{"compound": "Zr3O", "space_group": "#194", "method": "DFT (r2SCAN)", "atomic volume [Å³ per atom]": 18.1, "experiment": "Zr3O (R-3c): volume 17.83 Å³/atom (diffraction)"}
{"compound": "Mg12Ni5Ti2O21(1 0 2)", "space_group": "#5", "method": "DFT (r2SCAN)", "E_vac − E_VBM [eV]": 4.62}